{"compound": "tin(II) sulfate (SnSO4)", "space_group": "Pnma, no. 62", "method": "DFT-PBE", "calculated band gap [eV]": 3.9}
{"compound": "magnesium cadmium mercury telluride (MgCdHgTe3)", "space_group": "P3m1, no. 156", "method": "DFT-PBEsol", "lowest optical phonon at the zone centre (negative if imaginary) [cm⁻¹]": 20.87}
{"compound": "ordered InSe0.5S0.5", "space_group": "P63mc, no. 186", "method": "LAK", "electron effective mass [m_e]": 0.17}
{"compound": "Fe3PtNi2 intermetallic", "space_group": "C2/m, no. 12", "system": "+3% equibiaxial strain in (001), other strain components zero", "method": "revPBE", "calculated band gap [eV]": 0.0}
{"compound": "sodium barium nitride (NaBa3N)", "space_group": "P63/mmc, no. 194", "system": "-3% equibiaxial strain in (10-10)", "method": "DFT (LDA)", "density of states within about 0.2 eV of the Fermi level [states/eV per atom]": 0.630, "energy relative to the unstrained cell [meV/atom]": 6.331, "mean in-plane stress, positive in tension [GPa]": -0.998}
{"compound": "ordered Mg7Al0.5Ga0.5", "space_group": "Amm2, no. 38", "system": "under +1.5% shear between [100] and [001]", "method": "DFT (r2SCAN)", "density of states within about 0.4 eV of the Fermi level [states/eV per atom]": 0.358}
{"compound": "TiCu2Al intermetallic", "space_group": "P4mm, no. 99", "method": "DFT-PBE", "lattice constant a [Å]": 2.939, "lattice constant c [Å]": 6.457, "density [g/cm³]": 6.011, "mean distance to the nearest neighbour [Å]": 2.566}
{"compound": "cubic rubidium fluosilicate", "system": "uniaxial [001] strain of +1%", "method": "hybrid DFT (HSE06)", "calculated band gap [eV]": 9.1}
{"compound": "Cs2Sn2Cl3Br3", "space_group": "Pmm2", "system": "-1.2% biaxial strain in the (001) plane", "method": "MS2", "electron effective mass [m_e]": 0.25}
{"compound": "Sn3GeSi2N8", "space_group": "Pm, no. 6", "system": "+1.5% equibiaxial strain in (010)", "method": "PBE0@PBE", "calculated smallest direct gap [eV]": 2.972}
{"compound": "sodium lanthanum titanate (NaLaTi2O6)", "space_group": "P4/mmm, no. 123", "system": "pressure: 12 GPa", "method": "r2SCAN+SOC", "calculated band gap [eV]": 2.6}
{"compound": "PbSnO3", "space_group": "P4mm", "lab value": "PbSnO3 (Fd-3m): band gap = 2.8 eV (powder, UV-vis diffuse reflectance)", "method": "rev-vdW-DF2", "remark": "doubtful", "calculated band gap [eV]": 1.1}
{"compound": "α-Si3N4", "space_group": "P31c", "lab value": "formation enthalpy = -828.9 kJ/mol (α)", "method": "rSCAN", "remark": "doubtful: it includes the strain energy of another functional's geometry", "formation energy [eV/atom]": -1.3}
{"compound": "IrSn2 intermetallic", "space_group": "Fm-3m, no. 225", "system": "pressure: 3 GPa", "method": "DFT (r2SCAN)", "density of states within about 0.2 eV of the Fermi level [states/eV per atom]": 0.382, "mean Fermi velocity [10⁵ m/s]": 8.350}
{"compound": "titanium vanadium oxide (Ti3VO8)", "space_group": "Cm, no. 8", "method": "MACE-MPA-0 (machine-learned potential)", "remark": "without LO-TO splitting", "highest zone-center phonon [cm-1]": 807}
{"compound": "MgCd3Cu2O6", "space_group": "P3m1", "method": "SevenNet-l3i5 (machine-learned potential)", "volume [Å³/atom]": 14}
{"compound": "CaTiMoO6", "space_group": "P312", "system": "+1% uniaxial strain along [0001]", "method": "DFT-PBE", "volume [Å³/atom]": 13}
{"compound": "ordered Hf0.75Zr0.25O2", "space_group": "P1, no. 1", "system": "-0.75% equibiaxial strain in (001)", "method": "DFT-PBE", "volume [Å³/atom]": 11}
{"compound": "ScB7N8", "space_group": "Amm2, no. 38", "method": "DFT (r2SCAN)", "calculated band gap [eV]": 2.0}
{"compound": "Ba2Cu3O4Cl2", "space_group": "I4/mmm", "method": "DFT-PBE", "density of states within about 0.4 eV of the Fermi level [states/eV per atom]": 0.286}
{"compound": "Ta3Nb2C5", "space_group": "R-3m", "system": "+2% uniaxial strain along [11-20], other dimensions held", "method": "RPBE", "density of states within about 0.2 eV of the Fermi level [states/eV per atom]": 0.336}
{"compound": "ordered Ge0.5Si0.5O2", "space_group": "I-4, no. 82", "system": "uniaxial [100] strain of -3%", "method": "MACE-MPA-0 (machine-learned potential)", "volume [Å³/atom]": 16}
{"compound": "ordered AlP0.5As0.5", "space_group": "R3m, no. 160", "method": "DFT-PBE", "hole mass (harmonic mean over directions) [m_e]": 0.292}
{"compound": "ordered Sn0.5Ge0.5", "space_group": "Cm, no. 8", "system": "+1% equibiaxial strain in (001)", "method": "DFT-PBE", "density of states within about 0.2 eV of the Fermi level [states/eV per atom]": 0.444, "energy relative to the unstrained cell [meV/atom]": 1.410, "mean in-plane stress, positive in tension [GPa]": 0.963}
{"compound": "Fe5Co3B4", "space_group": "Cm", "system": "-2.4% biaxial strain in the (010) plane", "method": "DFT (LDA)", "spin polarisation near the Fermi level [%]": -12.85, "largest spin moment on one atom [μB]": 1.543, "energy relative to the unstrained cell [meV/atom]": 16.26, "mean in-plane stress, positive in tension [GPa]": -13.26}
{"compound": "silver bismuth oxide (AgBiO2)", "space_group": "C2/m, no. 12", "method": "DFT (LDA)", "density [g/cm³]": 8.368, "mean distance to the nearest neighbour [Å]": 2.044, "lattice constant a [Å]": 12.21, "lattice constant b [Å]": 3.500, "lattice constant c [Å]": 6.548, "β of the conventional cell [°]": 98.27}
{"compound": "Ga2In2AsSb3", "space_group": "Cm, no. 8", "system": "+0.5% equibiaxial strain in (001)", "method": "PET-OMat-S+D3(BJ) (machine-learned potential)", "energy relative to the unstrained cell [meV/atom]": 0.409, "mean in-plane stress, positive in tension [GPa]": 0.413}
{"compound": "MnP-type iridium monosilicide", "space_group": "Pnma, no. 62", "lab value": "formation enthalpy = -127.6 kJ/mol (powder, high-temperature mixing calorimetry)", "method": "DFT (r2SCAN)", "remark": "doubtful: it includes the strain energy of another functional's geometry", "formation energy [eV/atom]": -0.7}
{"compound": "CsCrSe2O6", "space_group": "P63mc", "method": "DFT (r2SCAN)", "largest spin moment on one atom [μB]": 2.880}
{"compound": "hafnium zirconium titanium nitride (Hf3ZrTiN5)", "space_group": "Imm2, no. 44", "system": "+1.5% equibiaxial strain in (001), other strain components zero", "method": "SevenNet-l3i5 (machine-learned potential)", "energy relative to the unstrained cell [meV/atom]": 9.540, "mean in-plane stress, positive in tension [GPa]": 8.658}
{"compound": "InAlNSb", "space_group": "R3m", "system": "+2% biaxial strain in the (0001) plane, other dimensions held", "method": "DFT (LDA)", "mean distance to the nearest neighbour [Å]": 2.160, "shortest distance from N to its first shell of neighbours [Å]": 1.855, "longest distance from N to its first shell of neighbours [Å]": 1.855}
{"compound": "In3NAsSb", "space_group": "P3m1", "system": "-0.8% biaxial strain in the (0001) plane", "method": "DFT (LDA)", "remark": "doubtful: it includes the strain energy of another functional's geometry", "energy relative to the unstrained cell [meV/atom]": -0.385}